ordered SnSe0.75Te0.25, 2D form, using the Ge4Se3Te cell parameters
functional: DFT-HSE06
remark: doubtful: the cells may differ in a second way, such as a distortion that only some of them made, so their differences needn't come from the stated change
theoretical band gap: 0.56 eV

tetragonal ZrPt5Co2 (No. 139), ferromagnetic (001) sheets with alternating magnetization
functional: DFT-PBEsol
theoretical band gap: 0.00 eV

rhombohedral ordered In0.5Ga0.5As (No. 166), -0.75% equibiaxial strain in (11-20)
functional: DFT-HSE06
theoretical band gap: 0.00 eV
measured: In0.5Ga0.5As (alloy): band gap = 0.8 eV (polycrystal, 100 K, direct, n = 5e16 to 2.5e18 cm-3, photoconductivity)

AgCuHgGeTe4 (I-4), -0.8% uniaxial strain along [110]
functional: optPBE-vdW
theoretical band gap: 0.00 eV

monoclinic GdNbO4 (No. 15), +1% uniaxial strain parallel to [010]
functional: PBE0
remark: doubtful: the k-points may have missed a band edge, or a crossing of bands
theoretical band gap: 5.92 eV
measured: unstrained GdNbO4 (monoclinic fergusonite, C2/c): band gap = 4.93 eV (powder, UV-vis diffuse reflectance)

NO2 (P-1)
functional: HSE06+D3
theoretical band gap: 4.29 eV

monoclinic Sn6H18F2N2Pd (No. 12)
functional: r2SCAN+SOC
theoretical band gap: 2.42 eV

triclinic CH8N4O4S (No. 2)
functional: HSE06+D3(BJ)
theoretical band gap: 7.02 eV

tetragonal CaBaTi2O6 (No. 99)
functional: r2SCAN0
theoretical band gap: 4.37 eV

triclinic In2AlGaSe4 (No. 1), -0.8% equibiaxial strain in (010)
functional: DFT-r2SCAN
theoretical band gap: 0.50 eV

monoclinic NaCuMnSe2 (No. 8)
functional: DFT-HSE06
theoretical band gap: 1.77 eV

monoclinic MnPt2Se6 (No. 12), NM calculation
functional: rev-vdW-DF2
theoretical band gap: 0.00 eV